DFT results

[GGA-PBEsol] Pd3In2PCl (R3m, #160): volume = 18.6 Å3/atom
[GGA-PBEsol] NiCuIn (P63/mmc): E_form = 0.05 eV atom⁻¹
[HSE06@PBE] CsSrCl3 (Cmcm, #63), +0.75% equibiaxial strain in (100): calculated band-gap energy = 6.77 eV
[MACE-MPA-0 (machine-learned potential)] Fe2CoPd (Amm2): GH = 54.37 GPa, aggregate Young's modulus Y (VRH) = 146.1 GPa
[vdW-DF-cx] Ge2SnTiO6 (P4/mmm, #123): electron effective mass = 0.28 m₀
[HSE06@PBE] GeBi4Te7 (P-3m1, #164): calculated band-gap energy = 0.66 eV; vs experimental value: band gap = 0.22 eV (0 K, intrinsic conductivity against temperature)
[PW91] Pb3Si3C2 (P3m1) (remark: doubtful: it includes the strain energy of another functional's geometry): E_form = 1.50 eV atom⁻¹
[GGA-PBE] ilmenite-type LiTaO3 (R-3): lattice constant a = 5.246 Å, cell length c = 14.45 Å, density = 6.824 g cm⁻³, mean nearest-neighbour (NN) spacing = 1.965 Å, shortest Li–neighbor distance in the first coordination shell = 2.162 Å, maximum distance from Li to its first-shell neighbors = 2.309 Å; vs experimental value: LiTaO3 (R3c): density = 7450 kg/m³ (single crystal, trigonal 3m)
[GGA-PBE] Ag3Cu3Sn2 (R3m): E_form = 0.07 eV atom⁻¹
[GGA-PBEsol] TiWAl4 (Amm2, #38), +2% axial strain in the [001] direction: calculated band-gap energy = 0.00 eV
[GGA-PBE] In5BSbPAs4 (Pm, #6): E_form = 0.01 eV atom⁻¹
[PBE0@PBE] BiSbSeTe2, 2D form, uniaxial strain εyy = +4.5%, y in-plane and ⊥ shortest lattice vector: E_vac − E_CBM = 4.44 eV
[BKS (force field)] high quartz (SiO2), -3% equibiaxial strain in (0001): volume = 13.5 Å3/atom; vs experimental value: unstrained SiO2 (P6222): volume = 13.23 Å³/atom (diffraction)
[GGA-PBE] V3Mn3Pb2 (Pm) (remark: doubtful): magnetic moment per atom = 0.52 μ_B/atom
[PET-OMat-S (machine-learned potential)] ordered Zr0.25Ti0.75O2 (C222, #21), -3% axial strain in the [001] direction: volume = 12.4 Å3/atom
[MACE-MPA-0 (machine-learned potential)] CoNi7Al8 (Pmmm, #47), -0.5% equibiaxial strain in (001): energy difference ΔE with respect to the unstrained lattice = 0.321 meV/atom, average in-plane normal stress (+ tensile, − compressive) = -0.849 GPa